Simulation summary

AM05 gives BaSr2Ti3O9 (P-3m1) a formation energy per atom of -3.4 eV per atom.

PBE predicts that PdPtSi (F-43m) has a cell parameter a of 5.739 Å, a mass density of 11.58 g/cm3, a mean nearest-neighbour distance of 2.485 Å, a distance from palladium to the closest atom in its first coordination shell of 2.485 Å and a longest Pd bond length in the first coordination shell of 2.485 Å.

PBE predicts that an isolated sheet of CdO2Sn has a calculated direct gap Eg,dir of 2.493 eV.

PBEsol predicts that AlGaIn2S6 (R3) (R3 ordering, 50% unlike pairs) has an energy relative to the R3 ordering with 75% unlike pairs of 1.634 meV atom⁻¹.

PBE predicts that LuO6Ti2Y (P4/mmm) has a formation energy per atom of -2.9 eV per atom.

LDA predicts that AlGa2InN6Y2 (P1) (+1.5% uniaxial strain parallel to [001]) has an atomic volume of 13 Å³/atom.

rigid-ion Morse (force field) gives O4SiSn (P2) (remark: without LO-TO splitting) a highest optical phonon frequency at Γ of 994 cm⁻¹.

HSE06@PBE predicts that MgO2Zn (Cm) (+2.4% uniaxial strain parallel to [010]) has a calculated band gap of 3.6 eV. Measurements on MgO2Zn (alloy, P63mc) find a band gap of 4.5 eV (film).

PBEsol gives O3SrTi (Amm2) (+1.5% uniaxial strain parallel to [001]) an atomic volume of 12 Å³/atom. In the lab, unstrained O3SrTi (Pm-3m) shows a volume of 11.85 Å³/atom (diffraction).

PBEsol predicts that F4KNaNi (I4mm) (-2% uniaxial strain parallel to [110]) has a net spin moment of 0.3 μB/atom.

vdW-DF-C09 predicts that Rb2InCuCl6 (Fm-3m) (-2.4% biaxial strain in the (001) plane) has a near-Fermi-level density of states (DOS, window half-width ≈ 0.2 eV) of 0.070 states/eV per atom.

MACE-MPA-0 (machine-learned potential) predicts that O5SbTa (Pm) (remark: doubtful) has a Voigt–Reuss–Hill shear modulus of 78.62 GPa, a polycrystalline Young's modulus (Hill) of 206.3 GPa, a ν (Hill average) of 0.312, a longitudinal wave speed cL in a polycrystal of 6.714 km/s, an aggregate shear-wave velocity VS of 3.511 km/s and a Debye temperature from elastic wave velocities of 482.5 K.

LDA predicts that TeZn (F-43m) (under biaxial strain of +2% in the (111) plane, other dimensions fixed) has a strain energy per atom of 7.674 meV atom⁻¹ and an avg. in-plane stress (+ = tension) of 2.491 GPa.

PBEsol gives MoO9W2 (Cmmm) (under biaxial strain of -2% in the (001) plane) a longest O bond length in the first coordination shell of 1.906 Å and a strain along the (001) plane normal of 0.233 %.

MACE-MPA-0 (machine-learned potential) predicts that GeO6Sc2Ti (R3) has a formation energy per atom of -3.0 eV per atom.

PBE gives GaN3Sc2 (P3m1) a calculated band gap of 2.0 eV.

PBE gives an isolated sheet of NbOTe (same cell size and shape as NbOSe) a calculated band gap of 0.0 eV.

WC predicts that InNaSe (P4/mmm) has a calculated band gap of 0.0 eV.

WC predicts that NbSe5Ta (I4mm) (pressure: 8 GPa) has a near-Fermi-level density of states (DOS, window half-width ≈ 0.2 eV) of 0.765 states/eV per atom.

HSE06@PBE gives AlGaO3 (R3) (under biaxial strain of +3% in the (0001) plane, other dimensions fixed) a calculated band gap of 4.9 eV. As measured, AlGaO3 (alloy, R-3c) has a band gap of 6.45 eV (film, XPS energy-loss onset).

SevenNet-0+D3(BJ) (machine-learned potential) predicts that MgO2Pb (P4mm) has a lowest q = 0 optical phonon frequency ν_opt (minus sign if imaginary) of 155.3 cm⁻¹.

PBE gives BaPt5 (P6/mmm) an atomic volume of 20 Å³/atom.

r²SCAN gives Al2As5Ga2In (Cm) a calculated band gap of 1.3 eV.

SevenNet-l3i5 (machine-learned potential) gives Cd2SSe (P3m1) a lowest q = 0 optical phonon frequency ν_opt (minus sign if imaginary) of 38.76 cm⁻¹.